Calculated properties

Ti3TaSi4 (Pmmm) / DFT (LDA) / heat of formation: -0.55 eV atom⁻¹
In8Se7S (Pm) / PET-OMAD-S+D3(BJ) (machine-learned potential) / lowest zone-center optical phonon frequency (negative if imaginary): 23.11 cm⁻¹
Pb₂BiNbO₆ (Amm2) / SevenNet-0+D3(BJ) (machine-learned potential) (remark: without LO-TO splitting) / highest optical phonon frequency at Γ: 758 cm⁻¹
Hg₆S₅Se (P3m1) / TASK (remark: doubtful: the gap is so narrow that the bands may be inverted) / electron effective mass: 0.05 m₀
AgSbTe2 (P42/mmc) / DFT (PBE) / calculated bandgap energy: 0.00 eV [measured: AgSbTe2 (rocksalt, Fm-3m): band gap = 0.01 eV]
Sn₂SSe (R3̄m) / DFT (PBEsol) / single-crystal elastic constant C44: 50.89 GPa
CdSnO₂Se (P4/mmm) / PET-OMat-S (machine-learned potential) / lowest zone-center optical phonon frequency (negative if imaginary): -182.3 cm⁻¹
tistarite (titanium(III) oxide), uniaxially strained by +1.5% along [0001], zero transverse strain / DFT (PBEsol) / average nearest-neighbour interatomic distance: 2.011 Å / minimum first-shell distance around O: 2.011 Å / longest O bond length in the first coordination shell: 2.064 Å
W₆ZnSiSe₆ (P6̄), uniaxial strain ε = +0.75% along [0001] / GFN1-xTB (tight binding) / calculated bandgap energy: 0.00 eV
alpha-cristobalite silica, under +1.12% shear between [110] and [001] / DFT (LDA) / m_h* (harmonic average over directions): 1.717 m₀
RuNiSi4 (R-3m) / MACE-MPA-0 (machine-learned potential) / single-crystal elastic constant C44: 21.36 GPa / Poisson's ratio ν_H in the Hill approximation: 0.443 / longitudinal wave velocity of the polycrystalline aggregate: 5.830 km s⁻¹ / transverse sound velocity v_t of the polycrystalline aggregate: 1.861 km s⁻¹ / θ_D^el: 259.5 K
SiSn (Cm), (001) in-plane biaxial strain of +1.5% / DFT (LDA) (remark: doubtful: the average over energy may be far from the value at the Fermi level itself, and can even change the other way) / DOS within ~0.2 eV of E_F: 0.060 states/eV per atom
cubic Ag2O (Pn-3m), -0.75% uniaxial strain along [110] / DFT (PBEsol) (remark: without LO-TO splitting) / highest optical phonon frequency at Γ: 569 cm⁻¹ [measured: unstrained Ag2O (Pn-3m): highest zone-centre phonon = 540 cm⁻¹ (powder, 300 K, far-infrared absorption)]
K2LiMnF6 (Fm-3m) / LAK / magnetic moment: 0.40 μB/atom
4H-Ge (P63/mmc), -1.5% biaxial strain in the (10-10) plane / DFT (PBEsol) / strain energy per atom: 4.739 meV per atom / average in-plane stress (tensile positive): -2.264 GPa
Cd5Se3Te2 (Imm2), +3.38% shear strain between [100] and [001] / PBE0@PBE / calculated minimum direct energy gap: 1.530 eV [measured: CdSe0.6Te0.4 (hexagonal, P63mc): band gap = 1.55 eV (film, optical absorption)]
Ge₃Sn₂C₃ (P3m1), pressurized to 2 GPa / rev-vdW-DF2 / ΔV/V: -2.848 %
KLiMnO₂ (C2/m) / DFT (r2SCAN) / magnetic moment: 0.00 μB/atom
BaSnN₃ (Pm3̄m), pressurized to 6 GPa / PET-MAD-S 1.6 (machine-learned potential) (remark: without LO-TO splitting) / highest optical phonon frequency at Γ: 714 cm⁻¹
hafnium titanate (C2/m), (001) in-plane biaxial strain of +4.5% / DFT (PBEsol) / unit cell dimension a: 13.21 Å / cell length b: 4.037 Å / length of lattice vector c: 6.611 Å / density: 5.746 g/cc / average nearest-neighbour interatomic distance: 1.940 Å / minimum first-shell distance around Ti: 1.738 Å [measured: unstrained HfTiO4 (Pbcn): density = 7.21 g/cm³]
RuCoNiSi₆ (P3m1) / MACE-MPA-0 (machine-learned potential) (remark: without LO-TO splitting) / highest optical phonon frequency at Γ: 358 cm⁻¹
Na₄Ag₂SbAs (Amm2) / PET-MAD-S 1.6 (machine-learned potential) / average volume per atom: 24.4 A^3/atom
ZrTiPd₂Si₄ (Pm), (100) in-plane biaxial strain of -2% / DFT (LDA) / calculated bandgap energy: 0.00 eV
Ga3As2Sb (I-4m2) / B3LYP / calculated bandgap energy: 1.04 eV
Sc4YN5 (I4/mmm) / PET-MAD-S 1.6+D3(BJ) (machine-learned potential) / lowest zone-center optical phonon frequency (negative if imaginary): 137.8 cm⁻¹
Ag₂Cu₂Al (R3m) / BLYP / average volume per atom: 16.1 A^3/atom
Y₂ScInN₄ (R3m), (112̄0) biaxial strain, ε_∥ = +1%, ε_⊥ = 0 / DFT (PBE) / average nearest-neighbour interatomic distance: 2.371 Å / minimum first-shell distance around Sc: 2.301 Å / longest Sc bond length in the first coordination shell: 2.393 Å
orthorhombic InS (Pnnm), +1.5% shear strain between [100] and [001] / HSE06@PBE / calculated minimum direct energy gap: 2.284 eV [measured: unstrained InS (Pnnm): smallest direct gap = 2.44 eV (single crystal, 300 K, optical measurements)]
La₂TiVO₆ (P4/mmm) / DFT (PBEsol) (remark: doubtful: it includes the strain energy of another functional's geometry) / heat of formation: -3.16 eV atom⁻¹
AlCo6P4 (P-6m2) / DFT (r2SCAN) / density: 6.939 g/cc / average nearest-neighbour interatomic distance: 2.242 Å / unit cell dimension a: 6.560 Å / length of lattice vector c: 3.239 Å / mean bond length between the Al site and its 12 nearest neighbours: 2.691 Å
NiAs-type chromium antimonide (P6₃/mmc) / DFT (LDA) / magnetic moment: 1.25 μB/atom
CdHgZnTe₃ (P3m1) / DFT (PBE) (remark: doubtful) / G_Hill: 13.95 GPa / polycrystalline Young's modulus (Hill): 37.09 GPa / single-crystal elastic constant C11: 56.67 GPa / single-crystal elastic constant C12: 28.42 GPa / single-crystal elastic constant C13: 22.64 GPa / single-crystal elastic constant C33: 65.30 GPa